rock-salt BaTe (space group Fm$\bar{3}$m, #225), (110) facet, 19.7 Å film
functional: r²SCAN
calculated band gap E$_{g}$: 1.54 eV

Ge4Si (space group C2/m), (100) surface, 5.7 Å film, hydrogen-capped
functional: HSE06@PBE
calculated band gap E$_{g}$: 2.44 eV
measured: bulk Ge0.8Si0.2 (alloy, Fd-3m): band gap 0.86 eV (single crystal)

Bi$_{3}$SbTe$_{6}$ (space group Pm, #6), two-dimensional (2D) nanosheet, 2 layers
functional: HSE06@PBE
calculated band gap E$_{g}$: 0.75 eV

AgCu$_{2}$Sn (space group P$\bar{6}$m2, #187), (11$\bar{2}$0) facet, 6.1 Å film
functional: r²SCAN
calculated band gap E$_{g}$: 0.00 eV

anti-Ruddlesden–Popper Ca$_{4}$Bi$_{2}$O
functional: HSE06@PBE
calculated band gap E$_{g}$: 1.64 eV

Ag$_{4}$BrClI$_{2}$ (space group I4mm, #107)
functional: PBE+D3
calculated band gap E$_{g}$: 1.03 eV

CuPt-ordered Ga$_{2}$PAs (space group R3m, #160)
functional: LDA
calculated band gap E$_{g}$: 0.36 eV
measured: Ga2PAs (alloy, F-43m): band gap 2.0 eV (300 K)

Pb$_{4}$SnSeTe$_{4}$ (space group R3m, #160), (11$\bar{2}$0) facet, 4.6 Å film
functional: PBE
calculated band gap E$_{g}$: 1.13 eV

K₂PbPBr (space group Cmmm)
functional: PBE
calculated band gap E$_{g}$: 0.00 eV

Bi₂Sb₂SeTeS₄, sheet
functional: LDA
calculated band gap E$_{g}$: 0.67 eV

MgCd2Te3 (space group P3m1), (11-20) surface, 4.7 Å film
functional: HSE06@PBE
calculated band gap E$_{g}$: 2.88 eV

WC-type NbN
functional: BLYP
calculated band gap E$_{g}$: 0.00 eV
measured: NbN (Fm-3m): band gap 0 eV (a metal, no gap)

Al$_{5}$P$_{4}$As (space group I$\bar{4}$, #82), (100) facet, 17.6 Å film
functional: LDA
calculated band gap E$_{g}$: 0.50 eV

Ta$_{2}$Si, slab cut parallel to the (101) plane, about 10 Å thick
functional: LDA
calculated band gap E$_{g}$: 0.00 eV

C (space group Fmmm)
functional: LAK
calculated band gap E$_{g}$: 0.00 eV
measured: C (phase not stated): band gap 5.2 eV

zinc-blende CdS
functional: B3LYP
calculated band gap E$_{g}$: 2.53 eV
measured: band gap 2.42 eV (sphalerite, 298 K)

tetragonal perovskite BaPbO$_{3}$
functional: PBE0@PBE
calculated band gap E$_{g}$: 0.92 eV

MgCd$_{3}$O$_{4}$ (space group Amm2, #38), (010) facet, 4.3 Å film
functional: PBE
calculated band gap E$_{g}$: 0.00 eV

Mg$_{2}$PbP$_{2}$ (space group P$\bar{4}$m2, #115)
functional: PBE
calculated band gap E$_{g}$: 0.00 eV

InScO3 (space group C2/m), (100) surface, 11.5 Å film
functional: PBEsol
calculated band gap E$_{g}$: 2.03 eV

wurtzite ZnTe (space group P63mc), (11-20) surface, 8.6 Å film
functional: HSE06@PBE
calculated band gap E$_{g}$: 2.98 eV
measured: ZnTe (P63mc): optical gap 3.13 eV (nanostructure, 1.5 nm, (11-20) face, UV-Vis absorption)

Ni$_{2}$PAs (space group P$\bar{6}$m2, #187), (11$\bar{2}$0) facet, 8.7 Å film
functional: PBEsol
calculated band gap E$_{g}$: 0.00 eV

TaN, (11-20) film, about 7 Å thick, with Nb for the outermost Ta
functional: LDA
calculated band gap E$_{g}$: 0.00 eV

LuCoTeSe (space group P3m1, #156), (11$\bar{2}$0) facet, 3.7 Å film
functional: revPBE
calculated band gap E$_{g}$: 0.00 eV

Tl$_{2}$SnCl$_{6}$ (space group Fm$\bar{3}$m, #225), (111) facet, 17.8 Å film
functional: HSE06@PBE
calculated band gap E$_{g}$: 3.77 eV

rutile GeO$_{2}$ (space group P4$_{2}$/mnm, #136), (100) facet, 4.5 Å film
functional: HSE06
calculated band gap E$_{g}$: 4.10 eV
measured: bulk GeO2 (rutile, P42/mnm): band gap 4.68 eV (10 K, optical absorption)

chalcopyrite CuInS2 (space group I-42d), (110) surface, 7.8 Å film
functional: HSE06
calculated band gap E$_{g}$: 1.76 eV
measured: bulk CuInS2 (chalcopyrite, I-42d): band gap 1.5 eV

W$_{2}$S$_{3}$Se (space group Cm, #8)
functional: r²SCAN
calculated band gap E$_{g}$: 0.99 eV

AlBAs2 (space group R3m), (11-20) surface, 7.4 Å film
functional: PBE
calculated band gap E$_{g}$: 0.73 eV

ZrTiGe$_{2}$ (space group Amm2, #38), (010) facet, 5.8 Å film
functional: LDA
calculated band gap E$_{g}$: 0.00 eV

LiC (space group Immm), (100) surface, 9.1 Å film
functional: LAK
calculated band gap E$_{g}$: 3.91 eV

SnGeO$_{4}$ (space group Cmmm, #65), (010) facet, 13.1 Å film
functional: PW91
calculated band gap E$_{g}$: 0.87 eV